When a (11-20)-oriented surface of wurtzite lithium chloride (9.8 Å thick layer) is calculated with HSE06+D3(BJ), the electron affinity (EA) is 1.42 eV. When monoclinic TiNbCu₂ [P2/m, No. 10] is calculated with PET-OMat-S (machine-learned potential), the heat of formation is 0.01 eV/atom. In the lab, BiSbTe3 (alloy, R-3m) shows a highest zone-centre phonon of 155.5 cm⁻¹ (Raman). When monoclinic BiSbTe₃ [P2/m, No. 10] is calculated with PET-OMat-S+D3(BJ) (machine-learned potential) (remark: without LO-TO splitting), the highest-frequency Γ mode without LO–TO splitting is 153 1/cm. When orthorhombic CoNi₃B₂ [Fmm2, No. 42] is calculated with PET-OMat-S (machine-learned potential), the volume per atom is 8.7 Å³/atom. When a (110)-oriented surface of cubic caesium hexafluorogermanate (Cs₂GeF₆) [Fm-3m, No. 225] (13.0 Å thick layer) is calculated with PBE0@PBE, the theoretical energy band gap is 8.87 eV. In experiments on SnO (P4/nmm), the volume is 17.46 Å³/atom (diffraction). When tetragonal tin(II) oxide is calculated with LDA, the volume per atom is 16.7 Å³/atom. When a substitutional Fe impurity at the Co site (Fe_{Co}) (site 2 of 3) in monoclinic Li₄Co₃OF₈ [Cm, No. 8] (1 out of 9) is calculated with PBEsol, the total spin magnetic moment of the cell is 28 Bohr magnetons and the maximum local spin moment is 3.474 Bohr magnetons. We ran PBEsol on a neutral O monovacancy (V_{O}) (site 4 of 6) in orthorhombic Hf₃ZrO₈ [Amm2, No. 38] (24 atoms per supercell) and found that its displacement d_max of the most displaced host atom is 0.075 Å. When tetragonal CsRb₂Ga₉ [I-4m2, No. 119] is calculated with PET-OMat-S (machine-learned potential), the heat of formation is -0.16 eV/atom. We ran PBE on a (100)-oriented surface of monoclinic NiAl₅ [C2/m, No. 12] (20.0 Å thick layer) and found that its surface energy γ is 0.76 J/m2. We ran PBE on a substitutional In impurity at the Ge site (In_{Ge}) (site 1 of 2) in orthorhombic cadmium germanium diarsenide (CdGeAs₂) [Amm2, No. 38] (dopant: In, 12.5%) and found that its unit-cell parameter a is 8.486 Å, its cell parameter along the b axis is 8.391 Å, its unit-cell parameter c is 12.15 Å, its average distance from the dopant site to its 4 nearest neighbors is 2.721 Å and its change in cell volume per atom is 0.645 %. We ran LDA on tetragonal PtCuAl₄ [I422, No. 97] and found that its unit-cell parameter a is 6.049 Å and its unit-cell parameter c is 4.909 Å. When a neutral Ta monovacancy (v_{Ta}) in hexagonal VTaSe₄ [P-6m2, No. 187] (24-atom host supercell, chemical potentials taken from the elemental phases) is calculated with LDA (remark: doubtful: it includes the strain energy of another functional's geometry), the defect formation enthalpy ΔH_f is 4.10 eV. When Ta4W2CN5 [Pm] is calculated with r²SCAN, the density of states within about 0.4 eV of the Fermi energy is 0.248 states/eV per atom. When a neutral Se vacancy in CdZnSe2 [P-4m2] (under +3% of biaxial strain in the (001) plane, 32-atom cell) is calculated with PBEsol, the average nearest-neighbor outward relaxation at the defect site is -0.120 Å and the displacement d_max of the most displaced host atom is 0.756 Å. When tetragonal LaNiBN [P4/nmm, No. 129] is calculated with LDA, the density of states within about 0.4 eV of the Fermi energy is 0.378 states/eV per atom. Measurements on LiNbO3 (R3c) find an optical gap of 3.78 eV. When ferroelectric lithium metaniobate is calculated with HSE06, the theoretical energy band gap is 4.94 eV. We ran PBEsol on a (10-10)-oriented surface of trigonal Cd₃Hg₃S₃TeSe₂ [P31m, No. 157] (19.3 Å thick layer) and found that its E_vac − E_VBM is 5.42 eV. We ran PBEsol on a substitutional O impurity at the N site (O_{N}) (site 1 of 2) in orthorhombic Zr₂NbCN₂ [Imm2, No. 44] (dopant: O, 25%) and found that its density of states within about 0.4 eV of the Fermi energy is 0.386 states/eV per atom. We ran r²SCAN on the (11-20) surface of WAlN2 [P3m1] (8.9 Å film) and found that its density of states within about 0.2 eV of the Fermi energy is 0.252 states/eV per atom. We ran PET-MAD-S 1.6 (machine-learned potential) on a neutral Ti-on-Mo antisite (Ti_{Mo}) in trigonal TiMoS₂Te₂ [P3m1, No. 156] (24-atom host supercell, chemical potentials taken from the elemental phases) (remark: doubtful: it includes the strain energy of another functional's geometry) and found that its defect formation enthalpy ΔH_f is -1.43 eV. We ran r²SCAN on a (100)-oriented surface of Pt2Mo-type VNi₂ (6.2 Å thick layer) and found that its density of states within about 0.2 eV of the Fermi energy is 1.103 states/eV per atom. We ran PBEsol on a (10-10)-oriented surface of hexagonal close-packed strontium (7.2 Å thick layer) and found that its surface energy γ is 0.40 J/m2. When orthorhombic HfTiGe₂O₈ [Immm, No. 71] is calculated with r2SCAN+rVV10, the max. Γ phonon freq. (computed cell) is 849.0 1/cm. We ran LDA on triclinic Ga₆As₃PN₂ [P1, No. 1] and found that its ΔH_mix relative to Ga₃P₂N (Cmc21) and Ga₃As₂N (Cmc21) is 2.574 meV per atom. We ran optB88-vdW on a (11-20)-oriented surface of gray antimony (Sb) (6.6 Å thick layer) and found that its electron affinity (EA) is 4.43 eV. As measured, GaN (P63mc) has an electron affinity of 4.1 eV (n-type). We ran PBEsol on a (110)-oriented surface of β-gallium mononitride (6.4 Å thick layer) and found that its electron affinity (EA) is 4.21 eV. When a (11-20)-oriented surface of rhombohedral InAlPAs [R3m, No. 160] (6.1 Å thick layer) is calculated with LDA (remark: doubtful: it includes the strain energy of another functional's geometry), the surface energy γ is 0.85 J/m2. Experimentally, Ge (Fd-3m) has a surface energy of 1.06 J/m² ({111} implied). We ran r²SCAN on the (001) surface of simple cubic Ge [Pm-3m] (13.5 Å film) and found that its surface energy γ is 0.51 J/m2. In the lab, bulk MgO (rock-salt, Fm-3m) shows a band gap of 7.8 eV (approximate). When a (10-10)-oriented surface of wurtzite magnesium monoxide [P6₃mc, No. 186] (11.4 Å thick layer) is calculated with HSE03, the theoretical energy band gap is 4.09 eV. When a (111)-oriented film of Fe₃Ge (≈8 Å thick, Fe → Pt substitution at the outermost Fe sites) is calculated with PBEsol, the total magnetic moment per atom is 0.89 μB/atom. We ran optB88-vdW on hexagonal RbPb₂AsBr₂ [P-6m2, No. 187] and found that its theoretical smallest valence-to-conduction band gap at the same k-point is 0.210 eV.